Simulation summary

In3S4 in C2/m, on the lattice of Bi3S4; vdW-DF-cx; electronic density of states near the Fermi level (within about 0.2 eV): 0.195 states/eV per atom
YScAu2Si2 in No. 156, at 8 gigapascals; DFT-LDA; electronic density of states near the Fermi level (within about 0.2 eV): 0.375 states/eV per atom
MgAsF5 in No. 71; r2SCANh; calculated minimum direct band gap: 4.073 eV
MoMn2Al5 in No. 139; SevenNet-l3i5 (machine-learned potential); lowest optical-branch frequency at the BZ center (negative for an imaginary mode): 116.5 cm-1
C8H2F4O4 in No. 12; HSE06+D3(BJ); calculated minimum direct band gap: 5.246 eV
TaNb2Ni2Al7 in Cm, -1.5% uniaxial strain along [010]; PET-OMat-S (machine-learned potential); mean atomic volume: 15.1 Å3/atom
NbSi5C6 in P-4m2; GFN1-xTB (tight binding); c33: 281.4 GPa; c44: 100.3 GPa; Poisson's ratio from the Hill-averaged bulk and shear moduli: 0.276; speed of sound (longitudinal, polycrystalline): 9.216 km s⁻¹; aggregate shear-wave velocity V_S: 5.124 km s⁻¹; Debye temperature from elastic wave velocities: 747.8 K
titanite-type CaGe2O5 in No. 15, at 12 gigapascals; MVS; calculated band gap E_g: 4.52 eV
Co6Al in No. 148; DFT (PBEsol); mean atomic volume: 10.9 Å3/atom
TiZr2C2 in No. 71; SevenNet-0 (machine-learned potential) (remark: without LO-TO splitting); top zone-centre optical mode: 614 cm-1
SnZnS2 in No. 156; PET-MAD-S 1.6+D3(BJ) (machine-learned potential); E_form: -0.66 eV/atom
Bi6Se4S2Te3 in C2/m; rev-vdW-DF2; harmonic mean of the directional hole effective masses: 0.244 mₑ; total energy with respect to the Cm-ordered phase: 0.289 meV per atom
carbon diselenide in No. 64, at 0.5 gigapascals; r2SCAN+D3(BJ); mean atomic volume: 27.2 Å3/atom
ordered CuAl0.5Ga0.5O2 in No. 187; HSE06 hybrid DFT; mean atomic volume: 10.5 Å3/atom
Sc2ZnCoGa4 in Amm2; DFT (PBEsol); mean atomic volume: 15.7 Å3/atom
Tl2PbBr4 in No. 12; DFT (PBEsol); mean atomic volume: 34.7 Å3/atom
Ti2Co5NiAl4 in No. 139, +1% axial strain in the [001] direction; HSE06 hybrid DFT; electronic density of states near the Fermi level (within about 0.4 eV): 0.453 states/eV per atom; energy difference ΔE with respect to the unstrained lattice: 1.060 meV per atom; stress along the uniaxial loading direction (positive for tension): 1.732 GPa
BeZn3Se4 in No. 215, +3% strain along the [001] axis, no transverse cell relaxation; MS-B86bl; harmonic mean of the directional hole effective masses: 0.340 mₑ; energy difference ΔE with respect to the unstrained lattice: 6.670 meV per atom; stress along the uniaxial loading direction (positive for tension): 2.739 GPa
GdSbO4 in No. 88; DFT (PBEsol); mean atomic volume: 12.8 Å3/atom
In3Ag2Co2Sb3 in P3m1, at 4 GPa; r2SCAN meta-GGA; mean atomic volume: 20.3 Å3/atom
Hf2Nb3AlN6 in No. 38; HSE06 hybrid DFT; electronic density of states near the Fermi level (within about 0.4 eV): 0.238 states/eV per atom
Ni2Pd2Au3In2 in No. 2, P-1 chemical order, 43% hetero-pairs; MACE-MPA-0 (machine-learned potential); mean atomic volume: 16.3 Å3/atom
Zr5W2 in No. 166; DFT (PBEsol) (remark: doubtful: the cells may differ in a second way, such as a distortion that only some of them made, so their differences needn't come from the stated change); bulk modulus B_0: 118 GPa
C14 TiCr2, at 9 gigapascals; r2SCAN meta-GGA; mean atomic volume: 12.7 Å3/atom [expt.: TiCr2 (P63/mmc) at ambient pressure: volume = 14.05 Å³/atom (diffraction)]
Mg4La2PtCd in No. 38; r2SCAN+SOC; calculated band gap E_g: 0.00 eV
Ag2S3 in R-3m; rVV10; mean atomic volume: 18.8 Å3/atom
MnFe3Co2Pt4 in No. 25; HSE03; magnetic moment: 1.98 μB per atom
AsSeI in No. 12; MACE-MPA-0+D3(BJ) (machine-learned potential); bulk modulus B_0: 23 GPa
CsNa2Bi in No. 225; OFR2; mean atomic volume: 33.4 Å3/atom
SrPdGe3 in No. 107; DFT-LDA; calculated band gap E_g: 0.00 eV [expt.: band gap = 0 eV (BaNiSn3 type, a metal, no gap)]
Ni2Au3CuSn6 in P-31m, +0.5% biaxial strain in the (0001) plane; MACE-MPA-0 (machine-learned potential); mean atomic volume: 20.8 Å3/atom
BaBiF6 in R-3m, at 8 GPa; r2SCAN meta-GGA; unit-cell parameter a: 7.352 Å; lattice constant c: 7.484 Å; D_calc: 6.546 g cm⁻³; avg. NN distance r_NN: 2.184 Å